1. chalcopyrite silver aluminium diselenide (space group I-42d): HSE06 lattice parameter along the a axis 6.004 Å, unit cell dimension c 10.97 Å, D_calc 4.917 g/cm^3, mean nearest-neighbour (NN) spacing 2.465 Å, shortest bond length from Ag to its first coordination sphere 2.672 Å, largest Ag–ligand distance in the first coordination shell 2.672 Å [experiment: a = 5.968 Å, density 5.07 g/cm³ (chalcopyrite, X-ray)]
2. Pb3Si6C (space group Imm2): PET-OMAD-S (machine-learned potential) (remark: without LO-TO splitting) top zone-centre optical mode 457 cm-1